Computed values

| formula | symmetry | case | theory | remark | result | experiment |
|---|---|---|---|---|---|---|
| cubic ordered Na0.25Li0.75Br | #221 | - | GW (G0W0 from PBEsol) | - | calculated band gap 6.96 eV | - |
| monoclinic Ba2BiNbO6 | #12 | +0.8% uniaxial deformation along [001] | DFT-PBEsol | - | volume 15.5 Å³ per atom | - |
| tetragonal Ba2Ca4HfO8 | #139 | - | DFT-PBEsol | - | elastic Debye temperature 403.2 K | - |
| rhombohedral Ga2SnGeSe2 | #160 | - | r²SCAN+rVV10 | - | lowest optical phonon at the zone centre (negative if imaginary) 44.51 cm⁻¹ | - |
| alpha-Al4SiC4 | - | +1.5% uniaxial deformation along [11-20] | PET-OMat-S (machine-learned potential) | - | energy relative to the unstrained cell 2.291 meV/atom; uniaxial stress, positive in tension 4.271 GPa | - |
| Li5Cd4 | P-3m1 | - | DFT-PBEsol | without LO-TO splitting | top optical phonon 343 cm⁻¹ | - |
| cubic FeGaGe | #216 | - | DFT-PBEsol | without LO-TO splitting | top optical phonon 224 cm⁻¹ | - |
| cubic La3AlC | #221 | - | r²SCAN-L | - | volume 28.2 Å³ per atom | - |
| orthorhombic InGa3P3As | #38 | - | DFT-r2SCAN | without LO-TO splitting | top optical phonon 364 cm⁻¹ | - |
| tetragonal CdMg4S4Se | #119 | (110) biaxial strain, ε = -1.5% | DFT-PBEsol | - | lowest optical phonon at the zone centre (negative if imaginary) 49.71 cm⁻¹; mean electronic relative permittivity 4.635; long-wavelength refractive index (mean over directions) 2.153 | - |
| Ga5PAs4 | I-4 | - | PBE0 | - | calculated smallest direct gap 2.224 eV | Ga5PAs4 (alloy, F-43m): band gap 1.62 eV (300 K) |
| Ti2CSi MAX phase | - | (0001) biaxial strain, ε = +1% | SCAN | - | density of states within about 0.2 eV of the Fermi level 0.376 states/eV per atom; energy relative to the unstrained cell 2.718 meV/atom; mean in-plane stress, positive in tension 3.177 GPa | - |
| cubic TiTa2Mo | #216 | lattice fixed to that of TiV2Mo | DFT-r2SCAN | - | density of states within about 0.2 eV of the Fermi level 1.163 states/eV per atom; mean Fermi velocity 5.599 10⁵ m/s; Drude plasma energy (mean over directions) 8.856 eV; resistivity times mean free path, ρλ (mean over directions) 4.137 10⁻¹⁶ Ω m² | - |
| monoclinic LaYSc2Au4In4 | #12 | - | vdW-DF2 | - | density of states within about 0.4 eV of the Fermi level 0.730 states/eV per atom | - |
| Ta4WNb | P4/mmm | - | DFT-PBEsol | - | elastic constant C33 314.9 GPa; elastic constant C44 60.72 GPa; Drude plasma energy (mean over directions) 7.426 eV; Drude plasma energy (in the basal plane) 8.072 eV; Drude plasma energy (along c) 5.927 eV; resistivity times mean free path, ρλ (mean over directions) 5.461 10⁻¹⁶ Ω m² | - |
| hexagonal Ta2NbN3 | #190 | - | DFT-HSE06 | - | density of states within about 0.4 eV of the Fermi level 0.082 states/eV per atom; shear modulus (Hill average) 205.4 GPa; Young's modulus (Hill average) 510.0 GPa; highest zone-centre vibration of the computed cell 698.9 cm⁻¹; energy of mixing from TaN and NbN in the P-62m structure 0.032 meV/atom; Poisson's ratio (Hill average) 0.241 | - |